formula & symmetry & theory & enthalpy of formation [eV atom⁻¹] & measured \\
\hline
Ti2ZnN & Cmcm & r²SCAN & -1.17 & - \\
W$_{2}$MnB$_{2}$ & P4/mbm, tetragonal & r²SCAN & -0.43 & - \\
CaSbS2Br & C2/m & r²SCAN+rVV10 & -1.34 & - \\
Fe5B2 & C2/c & r²SCAN & -0.15 & - \\
L12 TaCo3 & Pm-3m & OFR2 & -0.24 & - \\
Zr$_{5}$H$_{8}$ & I4/m, tetragonal & GGA-PBEsol & -0.60 & - \\
Sc$_{4}$Ag$_{2}$O & I4/mmm, tetragonal & r²SCAN & -0.98 & - \\
D022 tantalum trialuminide & I4/mmm, tetragonal & r²SCAN & -0.37 & formation enthalpy -95.3 kJ/mol (298 K, Knudsen effusion mass spectrometry) \\
hafnon (hafnium silicate) & - & r²SCAN0 & -3.53 & formation enthalpy -2050.6 kJ/mol (hafnon (zircon structure), 298 K, drop solution calorimetry) \\
K$_{4}$ZnAs$_{2}$ & R$\bar{3}$m, rhombohedral & r²SCAN+rVV10 & -0.57 & - \\
Ba2AuIn3 & Cm & r²SCAN & -0.66 & - \\
SrTe$_{2}$ & I4/mcm, tetragonal & r²SCAN+U+rVV10 & -1.35 & - \\
Cs$_{2}$CoSe$_{2}$ & Ibam, orthorhombic & r²SCAN & -1.01 & - \\
zinc-blende cadmium selenide & - & r²SCAN+rVV10 & -0.73 & CdSe (P63mc): formation enthalpy -144.4 kJ/mol (298 K, third-law analysis of optical vapour pressures and published emf data) \\
tellurium hexafluoride (TeF$_{6}$) & Pnma, orthorhombic & r²SCAN+rVV10 & -2.22 & - \\
Sr$_{2}$CaP$_{2}$ & Cmc2$_{1}$, orthorhombic & LAK & -1.24 & - \\
ZrCuIn & F$\bar{4}$3m, cubic & r²SCAN & -0.33 & - \\
BaTe$_{2}$O$_{6}$ & Cmcm, orthorhombic & r²SCAN+U & -1.78 & - \\
Pd$_{2}$AuCd$_{8}$ & Immm, orthorhombic & r²SCAN & -0.24 & - \\
Hg$_{2}$CdTe$_{2}$Se & Imm2, orthorhombic & r²SCAN & -0.35 & - \\
ZnMnFe$_{4}$O$_{8}$ & F$\bar{4}$3m, cubic & r²SCAN+U & -1.77 & - \\
Nb$_{4}$AlC$_{3}$ & P6$_{3}$/mmc, hexagonal & r²SCAN & -0.65 & - \\
bismuth selenoiodide (BiSeI) & Pnma, orthorhombic & r²SCAN+rVV10 & -0.49 & formation enthalpy -27.2 kcal/mol (vapour pressure measurement) \\
Rh6Pb2B & Fm-3m & r²SCAN & -0.20 & - \\